LaNb3O9 in C2/m, (110) surface
functional: r²SCAN
surface energy: 1.07 J/m2

AgK2Se4V in #70
functional: r2SCAN+rVV10
volume: 28.6 Å³/atom
observed: volume = 28.67 Å³/atom (diffraction)

AlF3 in #59
functional: HSE
computed band gap: 10.20 eV
observed: AlF3 (R-3c): band gap = 11.0 eV (approximate value)

LiAl3SiB2O10 in Pc
functional: r²SCAN
bulk modulus: 229 GPa

B2BeP4Si in #82
functional: r²SCAN
density: 2.70 g/cm³
energy above competing phases: 84 meV/atom
cohesive energy: 4.68 eV/atom

LiMg2Cd2AlTe6 in C2, (101) surface
functional: HSE06, as a correction to r2SCAN+rVV10
ionisation energy by HSE06 at the most stable face: 6.06 eV
electron affinity by HSE06: 3.31 eV

MgPd4(010) slab in #65
functional: r²SCAN
work function: 4.94 eV

Ba3Sc2Cu6Cd2O5 in Pmm2
functional: r²SCAN
net moment: 0.00 μB/atom

Cu2HgIn2S5 in #8, neutral Cu vacancy defect (VCu)
functional: r²SCAN
change of the net moment by a vacancy: 0.00 μB

Ba2PtSe in #194
functional: HSE
computed least direct gap: 1.47 eV
computed band gap with spin-orbit coupling: 1.37 eV

SnH6C2P2O6 in #173
functional: r2SCAN+rVV10
shear modulus: 9 GPa
Young's modulus: 23 GPa

Ta3Nb7Pd16 in Pmmm
functional: r²SCAN
density: 11.68 g/cm³
energy above competing phases: 22 meV/atom
cohesive energy: 5.57 eV/atom
states at Fermi level: 0.61 per eV per atom

Mg3Cu2 in P4/mbm, (211) surface
functional: r²SCAN
surface energy: 1.05 J/m2

CsIrO8S2 in #12
functional: HSE
net moment: 0.00 μB/atom

HfN5Ta2(110) slab in #63
functional: r²SCAN
surface energy: 0.37 J/m2

CHf3N4Y2 in #166
functional: r²SCAN
density: 10.13 g/cm³
energy above competing phases: 0 meV/atom
cohesive energy: 7.26 eV/atom
states at Fermi level: 0.18 per eV per atom

GaPt in #198, neutral Ga vacancy defect (VGa)
functional: GGA-PBEsol
change of the net moment by a vacancy: 0.00 μB

Cu7S4 in #215, element: Cu, temperature: 600, vacancies: 0
functional: PET-MAD corrected by r2SCAN, by classical dynamics
log tracer diffusion coefficient of Cu (or its upper limit) at 600 K in the perfect crystal: -5.28 log₁₀ of cm²/s
activation energy of Cu's diffusion in the perfect crystal, in dynamics under a potential corrected by DFT: 0.23 eV

CuAl2O3(OH) in Cm
functional: r2SCAN+D4
net moment: 0.00 μB/atom

CuGa2Rh3 in #164
functional: r²SCAN
shear modulus: 87 GPa
Young's modulus: 230 GPa

CsP2Si3 in #12
functional: r2SCAN+rVV10
mean surface energy of the equilibrium shape: 0.52 J/m²
share of the equilibrium shape on its main form of face: 59 %
flatness of the equilibrium shape: 2.73
elongation of the equilibrium shape: 1.1
sphericity of the equilibrium shape: 0.75
formation energy of a 5 nm particle: -0.204 eV per atom

KF·4H2O in P21/c, neutral K vacancy
functional: r2SCAN+rVV10
change of the net moment by a vacancy: 1 μB

Hf2S(10-10) slab in #194
functional: r2SCAN+rVV10
surface energy: 1.45 J/m2

Ta2Ir8Si in P4/mmm, (113) surface
functional: r²SCAN
surface energy: 2.73 J/m2